At the PET-OMAD-S (machine-learned potential) level, GeSi2 (Cm) (-2% uniaxial strain along [010]) shows a cell volume per atom of 20.6 Å³ per atom. According to DFT (r2SCAN), Re4S2Se3Te3 (P3m1) has a N(E) within ~0.4 eV of E_F of 0.775 states/eV per atom. According to WC, tetragonal In4CuPd (I422) has an E_form of -0.21 eV/atom. At the DFT-PBE level, tetragonal Co8La3PrP8 (P4/mmm) shows an E_form of -1.01 eV/atom. According to PBE+U, CsGdMo2O8 (Pccm) has a unit-cell parameter a of 5.115 Å, a lattice parameter b of 9.736 Å and a unit-cell edge length c of 8.291 Å. When CsGdMo2O8 (Pccm) is measured, a = 5.07, c = 8.05 Å (on the paper's own axes). According to DFT-PBE, trigonal HgMg2S3 (P3m1) has a hole conductivity effective mass (directional harmonic mean) of 0.349 m0. At the DFT-PBEsol level, orthorhombic AlGaPSb (Pmm2) (remark: doubtful: the gap is so narrow that the bands may be inverted) shows a conduction-band effective mass of 0.15 m0. At the PBE+D3(BJ) level, trigonal ZrHf2Se3Te3 (P3m1) ((0001)-plane biaxial strain: -0.5%) shows a cell volume per atom of 26.4 Å³ per atom. According to DFT-PBEsol, rhombohedral V4TaHf (R-3m) (remark: doubtful) has a N(E) within ~0.4 eV of E_F of 1.466 states/eV per atom. According to DFT-PBEsol, orthorhombic Sn2HfSiO8 (Cmm2) ([010] axis strained by -2.25%, remaining dimensions unchanged) has a hole conductivity effective mass (directional harmonic mean) of 1.634 m0, an E_strain of 9.264 meV atom⁻¹ and a σ (uniaxial, tension positive) of -11.74 GPa. At the DFT-PBEsol level, tetragonal NbYO4 (I-4m2) shows a lowest Γ-point phonon frequency excluding acoustic modes (imaginary reported as negative) of -157.8 cm⁻¹. According to Tersoff (force field), monoclinic ordered Si0.5Ge0.5 (Pm) has a Debye temperature from elastic constants of 449.8 K. At the LAK level, Li4ZrTiSi2O10 (P4mm) (+2.4% biaxial strain in the (001) plane, other dimensions held) shows a calculated E_gap of 3.48 eV. At the DFT (r2SCAN) level, orthorhombic TaLi3O4 (Pmn21) (uniaxial [001] strain of -0.5%) shows a calculated E_gap of 6.03 eV. When unstrained TaLi3O4 (alloy, Fm-3m) is measured, the band gap is 4.65 eV. According to DFT-PBE, orthorhombic GeSi4C4Sn (Imm2) ((001)-plane biaxial strain: -1%) has a cell volume per atom of 12.9 Å³ per atom. According to DFT-PBEsol, rhombohedral CuMg6O7 (R-3m) has a net spin moment of 0.07 Bohr magnetons per atom. According to DFT-PBE, HfNiSi2 (Pmma) (at 12 GPa) has a unit-cell parameter a of 7.118 Å, a lattice parameter b of 3.500 Å, a unit-cell edge length c of 4.523 Å, a mass per unit volume of 8.644 g cm⁻³, a mean nearest-neighbour distance of 2.419 Å and a shortest Si–neighbor distance in the first coordination shell of 2.308 Å. At the PET-MAD-S 1.6 (machine-learned potential) level, NbSn3S2Se6 (P3m1) (remark: doubtful: it includes the strain energy of another functional's geometry) shows an E_form of -0.54 eV/atom. According to PBE+D3(BJ), trigonal Mg3SbBi (P3m1) has a lowest Γ-point phonon frequency excluding acoustic modes (imaginary reported as negative) of 66.90 cm⁻¹. According to WC, Ga5PAs4 (I-4) (+0.75% biaxial strain in the (001) plane) has a cell volume per atom of 22.7 Å³ per atom. At the DFT-PBEsol level, hexagonal HfW3S8 (P-6m2) shows a calculated E_gap of 0.00 eV. At the GLLB-SC level, Zr3TiS4Se4 (P3m1) shows a calculated minimum direct band gap of 0.805 eV. According to PBE+D3(BJ), trigonal GaIn3Se3S (P3m1) ((0001)-plane biaxial strain: -1.6%) has a hole conductivity effective mass (directional harmonic mean) of 0.219 m0, an E_strain of 4.371 meV atom⁻¹ and a half-trace of the in-plane stress tensor (compression negative) of -1.500 GPa. At the PBE+D3(BJ) level, trigonal HfSSe (P3m1) shows a G_H of 27.26 GPa, a modulus of elasticity (Hill average) of 66.04 GPa, a stiffness matrix element C11 of 132.5 GPa, a stiffness matrix element C12 of 25.57 GPa and a stiffness matrix element C13 of 8.55 GPa.